Simulation summary

MoWSb3 in No. 8, at a pressure of 4 GPa | DFT (r2SCAN) | lattice constant a: 14.44 Å | lattice constant b: 3.371 Å | lattice constant c: 10.38 Å | density: 10.38 g/cm³ | mean distance to the nearest neighbour: 2.705 Å | shortest distance from W to its first shell of neighbours: 2.680 Å
Sc3InN4 in No. 15, biaxially strained by +3% in the (001) plane | DFT (PBEsol) | calculated smallest direct gap: 0.874 eV
CaIn5O8 in No. 216 | SevenNet-0 (machine-learned potential) | volume: 14.8 Å³ per atom
V6CrMn in No. 65, at a pressure of 5 GPa | vdW-DF2 | density of states within about 0.2 eV of the Fermi level: 1.185 states/eV per atom
Ti6NiBi2 in No. 189 | DFT (LDA) | volume: 17.4 Å³ per atom
C4H10F4GeS2 in No. 14 | r2SCAN+D3(BJ) | volume: 9.9 Å³ per atom [experiment: volume 10.28 Å³/atom (120 K, diffraction)]
Fe3CoPd4 in No. 12 | MACE-MPA-0 (machine-learned potential) | volume: 13.9 Å³ per atom
HfTa2VO8 in No. 21, at a pressure of 9 GPa | DFT (PBEsol) | volume: 12.0 Å³ per atom
Au3Ag4 in No. 71 | PET-OMat-S (machine-learned potential) | volume: 17.8 Å³ per atom
WPd7 in I4/mmm | EAM (force field) | lowest optical phonon at the zone centre (negative if imaginary): 87.02 cm⁻¹
InGaAlTe4 in No. 81, P-4-ordered, unlike-pair fraction 67% | DFT (r2SCAN) | density of states within about 0.4 eV of the Fermi level: 0.305 states/eV per atom
tetragonal BiOBr in P4/nmm | rev-vdW-DF2 | calculated smallest direct gap: 2.285 eV [experiment: smallest direct gap 3.0 eV (293 K, optical absorption)]
GePb8C3 in P3m1, +1% biaxial strain in the (0001) plane | LAK | density of states within about 0.4 eV of the Fermi level: 0.388 states/eV per atom
TaZnAl2 in I4/mmm | WC | elastic constant C13: 66.35 GPa | elastic constant C33: 265.6 GPa | elastic constant C44: 102.4 GPa | Poisson's ratio (Hill average): 0.226 | longitudinal speed of sound in a polycrystal: 5.693 km/s | transverse speed of sound in a polycrystal: 3.386 km/s
Ge2SnSiO8 in No. 47, under uniaxial strain of +1% in the [001] direction | DFT (PBEsol) | hole mass (harmonic mean over directions): 1.472 m_e | energy relative to the unstrained cell: 1.174 meV/atom | uniaxial stress, positive in tension: 4.162 GPa
Pt5InAl4 in P4/mmm | PET-OMAD-S (machine-learned potential) (remark: doubtful: the cell is unstable against strain in DFT) | elastic constant C44: 4.64 GPa | Poisson's ratio (Hill average): 0.449